First-principles data

Q: What does r2SCAN give for Ca2 Pd9 Sb4 (P-3m1)?
A: The formation enthalpy is -0.59 eV atom⁻¹.

Task: estimate the PET-OMAD-S (machine-learned potential) result for Mg12S10TeSe (C2).
Answer: VRH shear modulus G 15.89 GPa, Hill-averaged Young's modulus 43.33 GPa, max. Γ phonon freq. (computed cell) 360.2 cm^-1, energy relative to the composition-weighted average of Mg$_{6}$S$_{5}$Se and Mg$_{6}$S$_{5}$Te in their C222 forms 0.895 meV atom⁻¹, Hill-averaged Poisson ratio 0.363 and longitudinal wave velocity of the polycrystalline aggregate 5.550 km s⁻¹

Q: What does r2SCAN+D3(BJ)-ATM give for Pd4Si (Fdd2)?
A: The formation enthalpy is -0.42 eV atom⁻¹.

Task: estimate the r2SCAN result for Br1 Cl4 Cs2 O1 W1 (I4mm) (remark: doubtful: the average over energy may be far from the value at the Fermi level itself, and can even change the other way).
Answer: density of states N(E) averaged over approximately E$_{F}$ ± 0.4 eV 0.298 states/eV per atom

Task: estimate the PBEsol+SOC result for I substituting for Se (site 3 of 3) in Ba2UCu2Se5 (C2/m) (1 in 15) (remark: doubtful: the moment doesn't fit the electron count, so bands are partly filled on this k-mesh).
Answer: cell spin magnetic moment 5.846 Bohr magnetons, largest on-site spin moment 1.882 Bohr magnetons and largest magnitude of the atomic orbital moment μ$_{L}$ 2.745 Bohr magnetons

Q: What does LDA give for Ir substituting for Ge in hexagonal GeSb4Te7 (P-3m1) (1 in 4) (remark: doubtful: it includes the strain energy of another functional's geometry)?
A: The substitutional energy is 0.90 eV.

Task: estimate the HISS result for the (010) surface of wolframite-type MgMoO4 (P2/c) (5.7 Å film).
Answer: computed direct band gap 5.522 eV
In experiments on bulk MgMoO4 (C2/m), the band gap is 4.97 eV (single crystal, optical absorption edge).

Task: estimate the PBEsol result for Co3 Cu3 Ni1 (R3m).
Answer: density of states N(E) averaged over approximately E$_{F}$ ± 0.2 eV 0.886 states/eV per atom, spin polarisation in the vicinity of the Fermi level -62.04 % and largest on-site spin moment 1.638 Bohr magnetons